{"compound": "tetragonal GeS2", "space_group": "I-42d, #122", "method": "PET-OMat-S (machine-learned potential)", "volume per atom [Å³ per atom]": 25.6, "experimental value": "volume = 22.88 Å³/atom (diffraction)"}
{"compound": "CuSbS2", "space_group": "Pnma, #62", "method": "GGA-PBEsol", "volume per atom [Å³ per atom]": 20.0, "experimental value": "volume = 20.70 Å³/atom (diffraction)"}
{"compound": "SiO2", "space_group": "P21, #4", "method": "non-SCC DFTB (tight binding)", "volume per atom [Å³ per atom]": 13.9, "experimental value": "SiO2 (P3221): volume = 13.03 Å³/atom (diffraction)"}
{"compound": "ordered CdSe0.5S0.5", "space_group": "P-4m2, #115", "method": "r²SCAN", "volume per atom [Å³ per atom]": 27.2}
{"compound": "Ga2AlP2As", "space_group": "I-4m2, #119", "method": "GGA-PBEsol", "volume per atom [Å³ per atom]": 21.0}
{"compound": "AgCuAu2Sn2", "space_group": "Immm, #71", "method": "GGA-PBE", "volume per atom [Å³ per atom]": 19.9}
{"compound": "BaSr2Ca15", "space_group": "C2/m", "method": "r²SCAN", "volume per atom [Å³ per atom]": 45.6}
{"compound": "vacancy-ordered double perovskite Rb2PdCl6", "space_group": "Fm-3m", "method": "GGA-PBEsol", "volume per atom [Å³ per atom]": 26.2, "experimental value": "volume = 27.69 Å³/atom (diffraction)"}